DFT results

YNi₂Ga, (112̄0) slab, about 12 Å thick (on the ordered crystal's own axes), with Sn for the outermost Ga; DFT (r2SCAN); density of electronic states g(E) within roughly 0.2 eV on either side of the Fermi level: 0.648 states/eV per atom
(0 1 0)-oriented Cu₂AsSe₂S surface [Cmc2₁], 7.3 Å film; DFT-PBEsol; surface energy per unit area: 0.15 J/m^2
HfSnPtSe6 [R3], sheet, 2 layers; rVV10; directionally averaged hole effective mass (harmonic mean): 0.293 m0
SrPdSi2Ge [C2]; MS-PBEl; density of electronic states g(E) within roughly 0.4 eV on either side of the Fermi level: 0.321 states/eV per atom
MoPt2-type WPt₂, substitutional lead impurity at the tungsten site, 1 in 9; r²SCAN+rVV10; energy of substitution: 2.14 eV
Cr [Im-3m], (311) surface, 3.8 Å film; DFT-PBEsol (remark: doubtful); electron work function: 4.08 eV; vs measured: Cr (Im-3m): work function = 4.6 eV (clean surface)
Rh₅CoAl₄, (110) slab, about 8 Å thick, with Ga for the outermost Al; DFT-PBEsol; net magnetization: 0.30 μB per atom
SrZnO₂ (strontium zinc oxide) [P3₁21]; DFT (r2SCAN); cell volume per atom: 15.2 A^3/atom; vs measured: SrZnO2 (Pnma): volume = 13.90 Å³/atom (diffraction)
(0 0 1)-oriented CrB-type nickel monoboride surface, 8.9 Å film; DFT (r2SCAN); electron work function: 5.21 eV
La₂CuAuIn₆ [Amm2]; DFT (r2SCAN); bulk modulus: 71 GPa
Cr3NAs [I4/mcm]; DFT-PBEsol (remark: doubtful); net magnetization: 0.10 μB per atom
(112̄0)-oriented MgLaCuP₂ surface [P3m1], 6.2 Å film; hybrid DFT (HSE06); surface energy per unit area: 1.01 J/m^2
Ti₄PtZn, (101) slab, about 9 Å thick, with Hf for the outermost Ti; DFT (LDA); computed energy gap: 0.00 eV
(1 0 0)-oriented Li₂MgTiO₄ surface [I4̄m2], 10.1 Å film; DFT (r2SCAN); computed direct band gap: 2.411 eV
Nb2VRh [P42/mmc]; DFT (r2SCAN); density of electronic states g(E) within roughly 0.4 eV on either side of the Fermi level: 0.942 states/eV per atom
HfO₂ (hafnium oxide) [P4₂/nmc], substitutional erbium impurity at the hafnium site, 1 in 8; DFT-PBEsol; cell parameter a: 3.587 Å; c lattice constant: 5.151 Å; avg. dopant–NN distance (4 neighbors): 2.219 Å; change in average atomic volume: 0.797 %
Ga2GeTe [I-42d], (110) surface, 16.8 Å film; WC; VBM depth below vacuum: 4.51 eV
GaCl [C2/m], sheet, 2 layers; HSE06+D3; VBM depth below vacuum: 5.10 eV
MnNi₂Al₃ [P4/mmm]; DFT-PBEsol; net magnetization: 0.33 μB per atom
PtPd2Cu [Cmcm]; DFT-PBEsol (remark: without LO-TO splitting); highest optical phonon frequency at Γ: 229 cm^-1
TiCoNi₂Al₄ [P4/mmm]; MS0; density of electronic states g(E) within roughly 0.4 eV on either side of the Fermi level: 0.524 states/eV per atom
Sn2Mo2S7Te [Cm], Nb substituting for Mo, 1 in 6; hybrid DFT (HSE06); density of electronic states g(E) within roughly 0.4 eV on either side of the Fermi level: 0.199 states/eV per atom
2H-indium arsenide, substitutional copper impurity at the indium site, 1 in 18; PET-OMat-S (machine-learned potential); energy of substitution: 1.42 eV
KMnSbI₆ [P312], neutral iodine vacancy, 27-atom cell; DFT (r2SCAN); total spin moment per cell: 16 μ_B; largest local magnetic moment (spin contribution): 4.448 μ_B
TiPt₃Si₆ [P3m1], neutral platinum vacancy (site 1 of 3), 30-atom cell; DFT (r2SCAN); density of electronic states g(E) within roughly 0.4 eV on either side of the Fermi level: 0.369 states/eV per atom
Hf₂Sn₂PtSe₁₀, substitutional arsenic impurity at the selenium site (site 3 of 10) in a sheet, 10% As; DFT (r2SCAN); cell parameter a: 3.755 Å; unit-cell edge length b: 32.16 Å; thickness between the outermost atoms: 3.767 Å; avg. dopant–NN distance (3 neighbors): 2.745 Å; per-atom area change ΔA/A_0: -1.616 %
(1 1 0)-oriented InGaNAs surface [Pmc2₁], 16.4 Å film; DFT (LDA) (remark: doubtful: it includes the strain energy of another functional's geometry); surface energy per unit area: 0.75 J/m^2
(101̄1)-oriented Fe₃SnGe surface [R3̄m], 12.7 Å film; DFT (r2SCAN); computed energy gap: 0.00 eV
CoGe₂ (cobalt digermanide) [C2/m], (1 0 0) face, 14.4 Å film; hybrid DFT (HSE06); computed energy gap: 0.00 eV; vs measured: bulk CoGe2 (phase not stated): band gap = 0 eV (metallic, no gap)
Fe₅CoPdPt₃ [Pmm2]; DFT (r2SCAN); density of electronic states g(E) within roughly 0.4 eV on either side of the Fermi level: 0.683 states/eV per atom; spin polarization ratio near the Fermi energy: -65.20 %; largest local magnetic moment (spin contribution): 3.326 μ_B; E_mix (ref. Fe₅CoPt₄ and Fe₅CoPd₄, both Pmmm): -5.340 meV/atom
Ge4Zn2O4Br3Cl [P1]; GAM (remark: doubtful: it includes the strain energy of another functional's geometry); E_mix (ref. Ge₂ZnO₂Cl₂ and Ge₂ZnO₂Br₂, both C2/m): 0.983 meV/atom
(1 0 1)-oriented RhPtCu₄ surface [P4/mmm], 10.5 Å film; AM05; electron work function: 4.55 eV